Simulation summary

HoB2 [P6/mmm]; PBE+D3; cell volume per atom: 12 Å³ per atom; vs measured: volume = 11.85 Å³/atom (diffraction)
cubic SrN₂O₆ [Pa3̄]; PBE0; cell volume per atom: 13 Å³ per atom; vs measured: volume = 13.09 Å³/atom (diffraction)
rhombohedral FeBiO₃; r2SCAN meta-GGA; cell volume per atom: 12 Å³ per atom; vs measured: volume = 12.40 Å³/atom (10 K, diffraction)
Ni3S4 [Fd-3m]; PBE0; cell volume per atom: 16 Å³ per atom; vs measured: volume = 16.05 Å³/atom (diffraction)